With DFT (LDA), we obtain for ZrO2 (space group P42/nmc) (remark: doubtful: it includes the strain energy of another functional's geometry) an energy relative to the Pca21 structure of 3.78 meV/atom.
With DFT-PBEsol, we obtain for La2FeSnS6 (space group Fm-3m, No. 225) a density of states within about 0.2 eV of the Fermi level of 0.602 states/eV per atom, a spin polarisation near the Fermi level of -81.32 % and a largest spin moment on one atom of 1.460 μB.
Calculations on ordered W0.5Mo0.5O3 (space group P21/m, No. 11) (+3% biaxial strain in the (001) plane, other dimensions held) with WC yield a mean electron mass of 0.78 electron masses.
In the lab, Si0.5Ge0.5 (diamond-type random alloy, Fd-3m) shows a highest zone-centre phonon of 490 cm⁻¹ (film, 300 K, Raman scattering). With GFN1-xTB (tight binding), we obtain for ordered Si0.5Ge0.5 (space group P-3m1, No. 164) (remark: without LO-TO splitting) a top optical phonon of 429 cm⁻¹.
With vdW-DF-cx, we obtain for InVP2I2 (space group P-6m2) an energy of formation of -0.4 eV per atom.
Calculations on hcp rhenium with DFT-PBEsol yield a lowest optical phonon at the zone centre (negative if imaginary) of 84.03 cm⁻¹.
With PET-OMat-S+D3(BJ) (machine-learned potential), we obtain for HfPtS2Se2 (space group Pm, No. 6) (remark: without LO-TO splitting) a top optical phonon of 327 cm⁻¹.
As measured, unstrained TiO2 (α) has a density of 4.14 g/cm³. Calculations on titanium dioxide (space group Fd-3m, No. 227) (+0.75% biaxial strain in the (001) plane) with DFT (LDA) yield a density of 1.856 g/cm³, a mean distance to the nearest neighbour of 1.797 Å, a shortest distance from O to its first shell of neighbours of 1.797 Å, a longest distance from O to its first shell of neighbours of 1.797 Å and a strain normal to the (001) plane of -1.197 %.
Calculations on CaCu5 (space group P6/mmm, No. 191) (on the lattice of YCu5) with DFT-r2SCAN yield a theoretical band gap of 0.0 eV.
With rev-vdW-DF2, we obtain for TaNb2WRu2 (space group P4mm, No. 99) (+0.75% biaxial strain in the (110) plane) a theoretical band gap of 0.0 eV.
With DFT-PBEsol, we obtain for ordered Mg0.2Cd0.2Hg0.6S (space group Imm2, No. 44) a theoretical smallest direct gap of 0.342 eV.
With GW (G0W0 from LDA), we obtain for cubic cesium lead bromide (space group Pm-3m, No. 221) a theoretical band gap of 2.5 eV.